Computed values

compound  space group  case  theory  volume [Å³/atom]  observed
C3 Ge1 Ti4  No. 215  -  PBE  15.4  -
Cu10 Hf1 Sr1  No. 191  -0.75% biaxial strain in the (10-10) plane  SevenNet-l3i5 (machine-learned potential)  14.7  -
Bi1 Br9 Cs3 Sb1  No. 156  -  r²SCAN+D3(BJ)  37.7  -
SnGe  F-43m  at 4.5 GPa  r2SCAN  26.8  -
ordered Zr0.5Ti0.5SnS4  No. 12  -2.4% biaxial strain in the (001) plane  r2SCAN  22.1  -
Ga5AlN5Sb  P3m1  -  PET-OMat-S (machine-learned potential)  14.1  -
CrMoN2  P-3m1  +1.5% uniaxial strain along [1-100]  BLYP  9.6  -
PbAl2HfO6  I-42m  -  PET-MAD-S 1.6 (machine-learned potential)  10.3  -
ordered In0.5Ga0.5Se  No. 160  -  PBEsol+D3(BJ)  25.0  -
Al1 N2 Nb1  No. 164  -1.2% biaxial strain in the (0001) plane  LDA  9.2  -
Ge1 Pt1 S1 Se1  No. 99  -  MACE-MPA-0 (machine-learned potential)  19.3  -
AlBN2  P3m1  -  PBEsol  8.2  -
Ba2 Bi1 Mn2 Sb3  No. 71  +3% biaxial strain in the (001) plane  PBE  32.3  -
Cd3 Hg3 S5 Se1  No. 156  -2% biaxial strain in the (0001) plane  PET-OMAD-S (machine-learned potential)  25.0  -
La2AsN  P4/mmm  -  r2SCAN  24.7  -
TiNb3C2N2  P3m1  +1% biaxial strain in the (0001) plane  PBE  11.2  -
HfNbIr2O8  C2/m  +2% uniaxial strain along [001]  PBE  11.7  -
Bi12 Mn4 Nd1  No. 204  -  PBE  29.2  -
Al3SbAs2  P3m1  -  PET-OMat-S (machine-learned potential)  25.7  -
As2 Cd1 Pb1  No. 115  at 2 GPa  PET-MAD-S 1.6 (machine-learned potential)  28.8  -
alpha-Co  No. 194  +0.8% biaxial strain in the (0001) plane  PW91  10.9  unstrained Co (P63/mmc): volume = 11.08 Å³/atom (diffraction)
Cd2 Pb1 S3  No. 9  P1 order  PBE  29.3  -
Hf2ZrTiSe8  P-3m1  -  optB88-vdW  25.1  -
Be3ZnO4  Amm2  -  PBE  8.6  -
Bi2 S2 Sn1 Te2  No. 119  -  PET-MAD-S 1.6 (machine-learned potential)  29.8  -
ThIr  Cmcm  -  r2SCAN  23.4  -
Al5 In1 P6  No. 8  -1% uniaxial strain along [010]  GFN1-xTB (tight binding)  22.2  -
S1 Se1 Ta1  No. 11  -  PBE+D3(BJ)  20.4  -
gamma′-TaCo3  -  -  r2SCAN  11.8  volume = 12.36 Å³/atom (diffraction)
ordered Ta0.5Nb0.5C  No. 187  -  PET-OMat-S (machine-learned potential)  13.3  -
Al3 Cu1 Pt4  No. 156  -  PBEsol  14.5  -
ordered Ba1.5Sr0.5H3NSe6  No. 174  at 8 GPa  r2SCAN  19.7  -